Calculated properties

crystal	symmetry	case	functional	remark	result	experiment
magnesium cadmium zinc oxide Mg3Cd2Zn2O7	Cm	-	HSE06 hybrid DFT	-	theoretical largest spacing between adjacent energy levels near the Fermi level 2.328 eV; theoretical occupied-unoccupied gap 2.328 eV	-
β-YF3-type F3Yb	-	-	HSE06 hybrid DFT	4f levels left out	theoretical occupied-unoccupied gap 9.976 eV	-
CN2VW2	P-6m2	-	r²SCAN+SOC	-	near-Fermi-level density of states (DOS, window half-width ≈ 0.2 eV) 0.327 states/eV per atom	-
Zn2GeO4	I41/amd	-	vdW-DF2	-	theoretical largest spacing between adjacent energy levels near the Fermi level 0.909 eV; theoretical occupied-unoccupied gap 0.909 eV	Zn2GeO4 (R-3): band gap = 4.4 eV (powder, diffuse reflectance)
CdCuMgO6Zn3	P3	-	SevenNet-0 (machine-learned potential)	-	bulk modulus B 123 GPa	-
VIr3	Pm-3m	W substituting for Ir, 1 in 24	r2SCAN meta-GGA	-	substitutional energy 0.75 eV	-
rock-salt GaN	Fm-3m	Zr substituting for Ga, 1 in 27	HSE06 hybrid DFT	-	theoretical largest spacing between adjacent energy levels near the Fermi level 1.977 eV; theoretical occupied-unoccupied gap 0.000 eV	undoped GaN (P63mc): band gap = 3.39 eV (300 K)
Ca4NAsTe	Cmcm	S substituting for As, 1 in 4	MACE-MPA-0 (machine-learned potential)	-	substitutional energy -0.62 eV	-
Ga3S2Se	-	Pb on the Ga site (site 4 of 6) in a sheet, site fraction 1/18	HSE06 hybrid DFT	-	electron work function 4.67 eV	-
scandium indium aluminum nitride Sc5In2AlN8	C222	neutral Al-on-In antisite, 48-atom supercell, elemental reference states	PET-OMat-S (machine-learned potential)	-	E_f -2.79 eV	-
Hg3S2Se2Zn	Cmm2	Cu on the Zn site, site fraction 1/4	DFT (PBEsol)	-	substitutional energy 1.30 eV	-
GaGeMn6	Amm2	-	MS-PBEl	-	net spin moment 1.36 Bohr magnetons per atom	-
tantalum niobium titanium carbide TaNb3Ti2C6	C2/m	(110) face, t_film = 8.9 Å	DFT (PBEsol)	-	electron work function 3.69 eV	-
intermetallic Ti3RuCu2	P4/mmm	-	r²SCAN+D3(BJ)	-	near-Fermi-level density of states (DOS, window half-width ≈ 0.4 eV) 0.754 states/eV per atom; degree of spin polarisation around E_F 0.07 %; maximum local spin moment 0.863 μ_B	-
BaHf3N4	P63/mmc	C substituting for N (3-fold site), 1 in 24	r²SCAN+SOC	-	near-Fermi-level density of states (DOS, window half-width ≈ 0.4 eV) 0.250 states/eV per atom	-
cesium thorium iodide Cs2ThI6	Fm-3m	-	PET-MAD-S 1.6 (machine-learned potential)	-	lowest ω_opt(Γ) (< 0 if imaginary) 29.09 cm^-1	-